DFT results

formula & space group & system & functional & remark & result & observed \\
\hline
Rb2AcYTe4 & P2/m, #10 & - & SevenNet-l3i5 (machine-learned potential) & without LO-TO splitting & highest Γ-point phonon frequency 136 cm^-1 & - \\
AgAuO2 & Pmmm, #47 & constrained to the AgCuO2 lattice & HSE06 hybrid DFT & - & D(E) averaged from about 0.2 eV below to about 0.2 eV above E_F 0.102 states/eV per atom & - \\
VGaF3 & Pm-3m, #221 & - & r2SCAN meta-GGA & - & enthalpy of formation -2.4 eV atom⁻¹ & - \\
Pd3Se2 & R32 & at 5 GPa & HSE06 hybrid DFT & without LO-TO splitting & highest Γ-point phonon frequency 237 cm^-1 & - \\
CuAu-I-type PtMn & - & uniaxial [001] strain of -0.8% & r2SCAN meta-GGA & doubtful: the run may have ended in a false, metastable or unconverged electronic or spin state & lattice constant a 2.850 angstrom; unit-cell edge length c 3.631 angstrom & unstrained PtMn (P4/mmm): a = 2.827, c = 3.669 Å (diffraction) \\
elpasolite Cs2KGaF6 & - & constrained to the Rb2KGaF6 lattice & HSE06+BSE & - & binding energy of the first direct exciton 1.784 eV; energy of the first bright exciton 7.560 eV; refractive index at 589 nm including excitonic effects 1.573 & - \\
NaSrLaBr6 & P3, #143 & - & DFT (PBEsol) & - & enthalpy of formation -2.1 eV atom⁻¹ & - \\
elemental nitrogen & Immm, #71 & pressurized to 4.5 GPa & r2SCAN+D4 & - & cell volume per atom 14 Å³ per atom & - \\
LiHgBiF6 & P3, #143 & - & r2SCAN meta-GGA & - & wavenumber of the lowest-lying optical phonon at the Brillouin zone centre (negative if imaginary) 50.44 cm^-1; direction-averaged optical dielectric constant 3.194; long-wavelength index of refraction (isotropic average) 1.787; optical birefringence (extraordinary minus ordinary) 0.041 & - \\
copper(I) chromite & Cmcm, #63 & uniaxial [100] strain of -3% & optB86b-vdW+U+SOC & - & maximum site-projected spin moment 2.835 Bohr magnetons; maximum on-site orbital magnetic moment (absolute value) 0.032 Bohr magnetons & unstrained CuCrO2 (R-3m): ordered moment = 2.8 μB (single crystal, for Cr, 5 K, neutron diffraction) \\
RbNaLiH3 & Imm2 & - & r2SCAN+D3(BJ) & doubtful: the cell and its end members may not have kept one structure & alloy formation enthalpy from the Immm parent compounds RbNa2H3 and RbLi2H3 16.76 meV per atom & - \\
L21 NbNi2Ga & - & - & N12 & without LO-TO splitting & highest Γ-point phonon frequency 204 cm^-1 & - \\
Nb3AlC & Pm-3m, #221 & - & PET-OMat-S (machine-learned potential) & - & C11 211.8 GPa; C12 149.7 GPa; C44 -1.20 GPa & - \\
BeZnGe2As4 & I-4, #82 & - & HSE06 hybrid DFT & without LO-TO splitting & highest Γ-point phonon frequency 516 cm^-1 & - \\
Sb2Se2Te & R-3m & -3% uniaxial strain along [11-20] & HSE06+D3(BJ) & - & computed lowest direct bandgap 0.405 eV; energy relative to the unstrained structure 5.653 meV per atom; uniaxial stress (tension positive) -2.260 GPa & - \\
Zr2Co & I4/mcm, #140 & - & MS1 & - & enthalpy of formation -0.3 eV atom⁻¹ & formation enthalpy = -79.19 kJ/mol (298 K, direct synthesis calorimetry) \\
CaPdO3 & Cmcm, #63 & - & DFT-LDA & - & enthalpy of formation -1.9 eV atom⁻¹ & - \\
Ni5AuSn6 & R-3, #148 & under biaxial strain of -2.25% in the (0001) plane, other dimensions fixed & SevenNet-l3i5 (machine-learned potential) & - & wavenumber of the lowest-lying optical phonon at the Brillouin zone centre (negative if imaginary) 49.78 cm^-1 & - \\
HgGaSSe & R3m & - & rev-vdW-DF2 & doubtful: it includes the strain energy of another functional's geometry & enthalpy of formation -0.2 eV atom⁻¹ & - \\
BaMgPdCd & R3m & - & RPA@r2SCAN & - & enthalpy of formation -0.4 eV atom⁻¹ & - \\
Nb3TaMo4 & P4/mmm & - & r2SCAN+SOC & - & D(E) averaged from about 0.2 eV below to about 0.2 eV above E_F 0.570 states/eV per atom & - \\
Sn3ZrS7Te & P3m1, #156 & - & optB86b-vdW & - & D(E) averaged from about 0.4 eV below to about 0.4 eV above E_F 0.173 states/eV per atom & - \\
Ga2TaAsO8 & Cmmm, #65 & -3.6% (010) biaxial strain & r2SCAN meta-GGA & - & wavenumber of the lowest-lying optical phonon at the Brillouin zone centre (negative if imaginary) -112.2 cm^-1; direction-averaged optical dielectric constant 4.282; long-wavelength index of refraction (isotropic average) 2.069 & - \\
CsK3S2 & P-4m2 & - & r2SCAN meta-GGA & without LO-TO splitting & highest Γ-point phonon frequency 185 cm^-1 & - \\
cubic boron nitride & - & -1% (111) biaxial strain & GFN1-xTB (tight binding) & - & energy relative to the unstrained structure 3.934 meV per atom; average in-plane stress (σ_xx + σ_yy)/2 (tensile > 0) -10.95 GPa & - \\
NaAuTe & P63mc, #186 & - & HSE12s & - & computed energy band gap 0.0 eV & - \\
Ga5B3P8 & R3m, #160 & - & GW (G₀W₀@PBE) & - & computed lowest direct bandgap 1.747 eV & - \\
ZrNb2N & P4/nmm, #129 & - & PET-OMAD-S (machine-learned potential) & - & cell volume per atom 15 Å³ per atom & - \\
Tl2HgSiSe4 & I-42m, #121 & under +1.2% shear between [110] and [001] & SevenNet-0 (machine-learned potential) & - & energy relative to the unstrained structure 0.025 meV per atom; τ 0.025 GPa & - \\
Hf2ZrSnSe8 & P3m1, #156 & under +1.2% shear between [11-20] and [0001] & PET-OMat-S+D3(BJ) (machine-learned potential) & - & energy relative to the unstrained structure 0.155 meV per atom; τ 0.168 GPa & - \\
La2Ru2SiGe & Imma, #74 & - & PET-OMAD-S (machine-learned potential) & - & polycrystalline shear wave velocity 2.120 km s⁻¹; elastic-constant Debye temperature T_D 255.2 K & - \\
CaPdAlSi2 & I-4m2 & +2.4% biaxial strain in the (100) plane & optB88-vdW & - & D(E) averaged from about 0.2 eV below to about 0.2 eV above E_F 0.225 states/eV per atom; energy relative to the unstrained structure 11.28 meV per atom; average in-plane stress (σ_xx + σ_yy)/2 (tensile > 0) 4.158 GPa & - \\